With PBEsol, we obtain for rhombohedral ruthenium iron silicide (RuFe₃Si₄) [R3] (+0.5% biaxial strain in the (0001) plane) a strain normal to the (0001) plane of -0.305 %.
With r2SCAN+rVV10, we obtain for YSc2In2N5 [Cm] a mean electron mass of 0.47 electron masses.
Calculations on orthorhombic calcium platinum oxide (CaPt₃O₆) [Cmmm] with MACE-MPA-0 (machine-learned potential) yield a volume of 12.3 Å³ per atom.
In experiments on NbZn3 (Pm-3m), the volume is 15.22 Å³/atom (diffraction). Calculations on L12 NbZn₃ with PBEsol yield a volume of 14.6 Å³ per atom.
Calculations on monoclinic indium gallium aluminum nitride (InGaAl₂N₄) [Pm] with SCAN yield a hole mass (harmonic mean over directions) of 0.606 m_e.
Calculations on monoclinic scandium gallium indium nitride (Sc₂GaIn₃N₆) [Cm] (-3% biaxial strain in the (100) plane) with PBEsol yield a lattice constant a of 14.46 Å, a lattice constant b of 3.126 Å, a lattice constant c of 6.183 Å, a density of 7.167 g/cm³, a mean distance to the nearest neighbour of 2.174 Å and a shortest distance from In to its first shell of neighbours of 2.198 Å.
With HSE06@PBE, we obtain for rhombohedral lithium niobium sulfide (LiNbS₃) [R-3] (+0.75% uniaxial strain along [1-100]) a theoretical band gap of 1.88 eV.
With GW (G₀W₀@PBEsol), we obtain for tetragonal hafnium titanium oxide (HfTi₃O₈) [I-42m] a theoretical smallest direct gap of 4.180 eV.
Calculations on orthorhombic rubidium lanthanum copper oxide (RbLaCuO₃) [Imm2] (at 4 GPa) with MACE-MPA-0 (machine-learned potential) yield a volume of 15.3 Å³ per atom.
With PBE0, we obtain for tetragonal Ag₂La₂Si₃O₁₀ [I4/mmm] a theoretical band gap of 3.28 eV.
Calculations on monoclinic GeSi₃O₈ [C2] (at 12 GPa) with PBEsol (remark: without LO-TO splitting) yield a top optical phonon of 1106 cm⁻¹.
Calculations on orthorhombic tungsten molybdenum nitride (W₂MoN₃) [Immm] with PBE yield a density of 13.62 g/cm³, a mean distance to the nearest neighbour of 2.140 Å, a lattice constant a of 3.425 Å, a lattice constant b of 4.278 Å, a lattice constant c of 8.411 Å and a mean distance from the W site to its 6 nearest neighbours of 2.182 Å.
With vdW-DF-cx, we obtain for a 2D form of Mo₂S₃Se (+0.5% biaxial strain in its plane) (remark: doubtful) an electron affinity of 4.41 eV.
With LDA, we obtain for Ca2TiSnO6 [P4/mmm] a bulk modulus of 189 GPa.
Calculations on monoclinic SnGeSi₁₀ [Cm] (-2% biaxial strain in the (100) plane) with r2SCAN yield a longest distance from Sn to its first shell of neighbours of 2.534 Å and a strain normal to the (100) plane of 0.858 %.
Calculations on tetragonal lithium indium oxide (+1.2% biaxial strain in the (001) plane) with PBE yield a static permittivity of 29.4.
Calculations on monoclinic iron gallium nitride (Fe₂GaN) [P2₁] (+3% biaxial strain in the (010) plane, other dimensions held) with PBEsol yield a density of states within about 0.2 eV of the Fermi level of 0.669 states/eV per atom, a spin polarisation near the Fermi level of -59.94 %, a largest spin moment on one atom of 1.736 μB, an energy relative to the unstrained cell of 20.34 meV/atom and a mean in-plane stress, positive in tension of 9.653 GPa.
With optB88-vdW, we obtain for orthorhombic titanium manganese indium antimonide (Ti₃Mn₃InSb) [Amm2] (+2.4% biaxial strain in the (001) plane) (remark: doubtful) a net moment of 0.56 μB per atom.
Calculations on hexagonal mercuric oxide [P6₃mc] with MACE-MPA-0 (machine-learned potential) yield a shear modulus (Hill average) of 7.01 GPa, a Young's modulus (Hill average) of 20.45 GPa, an energy relative to the zinc blende structure of -13.00 meV/atom, a Poisson's ratio (Hill average) of 0.458, a longitudinal speed of sound in a polycrystal of 3.075 km/s and a transverse speed of sound in a polycrystal of 0.853 km/s.
With HSE06, we obtain for Zn2PCl [P3m1] a theoretical band gap of 0.43 eV.
Calculations on orthorhombic W₃MoSe₆Te₂ [Pmm2] (-2% uniaxial strain along [001]) with LDA yield a hole mass (harmonic mean over directions) of 0.650 m_e.
Calculations on orthorhombic barium strontium titanium oxide (Ba₂SrTi₃O₉) [Cmmm] (at 10 GPa) with r2SCAN (remark: doubtful) yield a hole mass (harmonic mean over directions) of 1.142 m_e.
Calculations on hexagonal silica [P6₂22] with PBE (remark: doubtful) yield a hole mass (harmonic mean over directions) of 2.847 m_e.
With r2SCAN, we obtain for Hf6CN3 [Pm] (-1.5% biaxial strain in the (100) plane) a volume of 13.7 Å³ per atom.